1. tetragonal Pb₂TiSnO₆ [P4/mmm]: SevenNet-0 (machine-learned potential) (remark: without LO-TO splitting) highest Γ-point phonon frequency 715 cm⁻¹
2. cubic Ag₃In [Pm3̄m], on the lattice of Cd3In: PET-OMat-S (machine-learned potential) (remark: without LO-TO splitting) highest Γ-point phonon frequency 57 cm⁻¹
3. rhombohedral MgGeN₂ [R3m]: BLYP (remark: without LO-TO splitting) highest Γ-point phonon frequency 746 cm⁻¹
4. β-Sn3N4 [P63/m]: PBE+D3(BJ) (remark: without LO-TO splitting) highest Γ-point phonon frequency 750 cm⁻¹
5. tetragonal Cd₂SSe [P4/mmm], -0.8% uniaxial strain along [001]: DFT-PBEsol (remark: without LO-TO splitting) highest Γ-point phonon frequency 210 cm⁻¹
6. hexagonal Ge₃C [P6₃mc]: DFT-PBE (remark: without LO-TO splitting) highest Γ-point phonon frequency 619 cm⁻¹
7. chalcopyrite BeSnAs2 [I-42d], +0.5% uniaxial strain along [110]: PET-OMAD-S+D3(BJ) (machine-learned potential) (remark: without LO-TO splitting) highest Γ-point phonon frequency 558 cm⁻¹
8. CdTe, at 2 GPa: DFT-PBEsol (remark: without LO-TO splitting) highest Γ-point phonon frequency 153 cm⁻¹; vs experiment: CdTe (F-43m) at ambient pressure: highest zone-centre phonon = 141 cm⁻¹ (Raman scattering)
9. hexagonal Ge₃Si [P6̄m2], +2% uniaxial strain along [0001], other dimensions held: PET-OMAD-S (machine-learned potential) (remark: without LO-TO splitting) highest Γ-point phonon frequency 425 cm⁻¹
10. cubic TaGe [F4̄3m]: DFT-PBE (remark: without LO-TO splitting) highest Γ-point phonon frequency 234 cm⁻¹
11. hexagonal Ru₆PbGe [P6̄m2]: SevenNet-l3i5 (machine-learned potential) (remark: without LO-TO splitting) highest Γ-point phonon frequency 200 cm⁻¹
12. hexagonal InBC [P6̄m2]: DFT-PBE (remark: without LO-TO splitting) highest Γ-point phonon frequency 712 cm⁻¹
13. trigonal WSSe [P3̄m1]: GFN1-xTB (tight binding) (remark: without LO-TO splitting) highest Γ-point phonon frequency 426 cm⁻¹; vs experiment: WSSe (P3m1): highest zone-centre phonon = 422 cm⁻¹ (film, 1 layer, 10 K, Raman)
14. orthorhombic CoPd₂Ni [Pmm2]: EAM (force field) (remark: without LO-TO splitting) highest Γ-point phonon frequency 256 cm⁻¹
15. tetragonal Fe₆PtAu [P4/mmm]: EAM (force field) (remark: without LO-TO splitting) highest Γ-point phonon frequency 243 cm⁻¹
16. orthorhombic ZnSb [Pbca]: MACE-MPA-0+D3(BJ) (machine-learned potential) (remark: without LO-TO splitting) highest Γ-point phonon frequency 200 cm⁻¹; vs experiment: highest zone-centre phonon = 195 cm⁻¹ (orthorhombic, single crystal, infrared reflectivity)
17. orthorhombic Cu₈SeS₄Te₃ [Cmm2]: PET-OMat-S (machine-learned potential) (remark: without LO-TO splitting) highest Γ-point phonon frequency 351 cm⁻¹
18. tetragonal ZrNbCN [P4/mmm]: DFT-r2SCAN (remark: without LO-TO splitting) highest Γ-point phonon frequency 575 cm⁻¹
19. tetragonal SrSc₂TiO₆ [P4/mmm]: MACE-MPA-0 (machine-learned potential) (remark: without LO-TO splitting) highest Γ-point phonon frequency 789 cm⁻¹
20. orthorhombic MnCo₂Pt [Pmm2]: PET-OMat-S (machine-learned potential) (remark: without LO-TO splitting) highest Γ-point phonon frequency 236 cm⁻¹
21. rhombohedral KTaS₃ [R3c]: DFT-PBE (remark: without LO-TO splitting) highest Γ-point phonon frequency 470 cm⁻¹
22. tetragonal CoAgAl₂ [P4/mmm], -3% biaxial strain in the (001) plane: DFT-PBEsol (remark: without LO-TO splitting) highest Γ-point phonon frequency 338 cm⁻¹
23. orthorhombic Pt₂GeSi [Pmc2₁]: PET-OMAD-S (machine-learned potential) (remark: without LO-TO splitting) highest Γ-point phonon frequency 381 cm⁻¹
24. KLaTi2O6 [Amm2]: DFT-PBE (remark: without LO-TO splitting) highest Γ-point phonon frequency 712 cm⁻¹
25. NiCu2 [Fm-3m]: DFT-PBE (remark: without LO-TO splitting) highest Γ-point phonon frequency 252 cm⁻¹
26. MoS₂, isolated sheet, +3% biaxial strain in its plane: REBO (force field) (remark: without LO-TO splitting) highest Γ-point phonon frequency 493 cm⁻¹
27. LaYO3 [P3m1], at 5 GPa: PET-OMat-S (machine-learned potential) (remark: without LO-TO splitting) highest Γ-point phonon frequency 496 cm⁻¹
28. hexagonal InGaSe₂ [P6₃mc], -0.5% biaxial strain in the (0001) plane: PET-OMat-S+D3(BJ) (machine-learned potential) (remark: without LO-TO splitting) highest Γ-point phonon frequency 263 cm⁻¹
29. ScInGa2O6 [R3]: MACE-MPA-0 (machine-learned potential) (remark: without LO-TO splitting) highest Γ-point phonon frequency 613 cm⁻¹
30. Au2BaSnO4 [P-3m1]: MACE-MPA-0 (machine-learned potential) (remark: without LO-TO splitting) highest Γ-point phonon frequency 599 cm⁻¹
31. rhombohedral RuIrSi₄ [R3̄m]: MACE-MPA-0 (machine-learned potential) (remark: without LO-TO splitting) highest Γ-point phonon frequency 329 cm⁻¹
32. orthorhombic MoWO₄ [Cmmm]: PET-OMAD-S (machine-learned potential) (remark: without LO-TO splitting) highest Γ-point phonon frequency 759 cm⁻¹